First-principles data

Formula  Symmetry  Case  Method  Volume [Å³ per atom]  observed
ordered GeS$_{1.75}$Se$_{0.25}$  R3m  -  PBE  20.7  -
orthorhombic GeS  Pnma  -  LDA  18.8  volume = 20.48 Å³/atom (diffraction)
Sc$_2$InBN$_4$  Cmmm  -  PBE  10.9  -
LaAg2In  Fm-3m  +3% biaxial strain in the (110) plane  SCAN  23.7  unstrained LaAg2In (Fm-3m): volume = 22.90 Å³/atom (diffraction)
LaAl$_2$BO$_6$  R32  -  MACE-MPA-0 (machine-learned potential)  10.3  -
ordered Sn$_{0.75}$Ge$_{0.25}$  C2/m  -  PBEsol  24.8  -
Ga$_5$AlN$_5$P  P3m1  -  PET-OMAD-S (machine-learned potential)  12.4  -
GeSi7  P-43m  -2.25% biaxial strain in the (001) plane  LDA  19.5  -
ordered MoS$_{0.5}$Se$_{1.5}$  P$\bar{6}$m2  -  PBE+D3(BJ)  19.1  -
Ga5AlP6  P3m1  -  PET-OMAD-S (machine-learned potential)  20.2  -
Cd$_3$SnS$_2$Te$_2$  P4/mmm  -  PBEsol  24.6  -
PdPt$_3$Se$_3$Te  Pm  -  r2SCAN  22.9  -